Simulation summary

compound  symmetry  system  experiment  theory  remark  result
Ni5In4Sn  Cm  -  -  rSCAN  -  density of states within about 0.2 eV of the Fermi level 0.637 states/eV per atom
NiPS3  C2/m  [100] axis strained uniaxially by +3%  unstrained NiPS3 (C2/m): ordered moment 1.05 μB (for Ni, by neutron diffraction)  PBE  not the ground state  density of states within about 0.2 eV of the Fermi level 0.270 states/eV per atom; spin polarisation near the Fermi level -4.78 %; largest spin moment on one atom 1.216 μB